DFT results

tetragonal lanthanum dicarbide(110), film thickness 11.2 Å by GGA-PBE -> surface energy 0.55 J/m2
BiIn7Ag4 (#38), cadmium-on-indium substitution (Cd_In) (site 2 of 5), 3.57% Cd doping by optB88-vdW (remark: doubtful) -> density of states within about 0.4 eV of the Fermi level 0.358 states/eV per atom
SrFI, sheet by r²SCAN -> ionization energy 7.08 eV
Ga3In2PAs4(100) (#119), film thickness 8.2 Å by GGA-PBEsol -> surface energy 0.64 J/m2
wurtzite gallium(III) phosphide(10-10), film thickness 13.4 Å by PBE+D3(BJ) -> electron affinity 3.78 eV; vs measured: GaP (F-43m): electron affinity = 3.7 eV
BN (boron nitride) (#187) by optB86b-vdW -> volume 8.8 Å³/atom; vs measured: BN (F-43m): volume = 5.91 Å³/atom (diffraction)
Si5C(100) (#119), H-passivated thin film, t = 7.1 Å by GGA-PBEsol -> surface energy relative to the bulk and H2 molecules -0.300 J/m²
ordered MgI0.75Br1.25, sheet by GGA-PBEsol -> electron affinity 2.42 eV
NiAl (nickel monoaluminide), (11-20) film, thickness ≈ 8 Å, indexed as {110} in the underlying cubic cell, In substituted for the outermost Al by rev-vdW-DF2 -> density of states within about 0.2 eV of the Fermi level 0.706 states/eV per atom
AgSb2AlSe5 (P3m1), sheet, 2 layers by rev-vdW-DF2 -> theoretical band gap 0.00 eV
MoVS2Se2 (P3m1), neutral H interstitial, 24-atom cell by PBE+D3(BJ) -> density of states within about 0.4 eV of the Fermi level 0.235 states/eV per atom, spin polarisation near the Fermi level -15.30 %, net spin moment of the cell 2.329 μB, largest spin moment on one atom 0.657 μB
AlSb (aluminum antimonide) (#119), (100)-oriented surface, film thickness 13.7 Å by PW91 -> density of states within about 0.2 eV of the Fermi level 0.403 states/eV per atom
LiGaS2 (I-42d), (110) surface, 4.0 Å film by HSE06@PBE -> theoretical smallest direct gap 4.315 eV; vs measured: bulk LiGaS2 (orthorhombic Pna21): band gap = 4.15 eV (single crystal, optical absorption)
polar orthorhombic zirconium dioxide(100), film thickness 10.6 Å by GGA-PBEsol -> ionization energy 7.13 eV
WO3 (P4/nmm), neutral O vacancy (next to 2 W), 32-atom cell by GGA-PBEsol -> mean outward shift of the defect site's first shell of neighbours 0.159 Å, largest shift of a host atom 0.171 Å
In2Si2O7 (indium disilicate) (#12), (110)-oriented surface, film thickness 10.5 Å by GGA-PBE -> mean distance to the nearest neighbour 1.736 Å, distance between the film's outermost nuclei 9.620 Å, shortest distance between two atoms 1.629 Å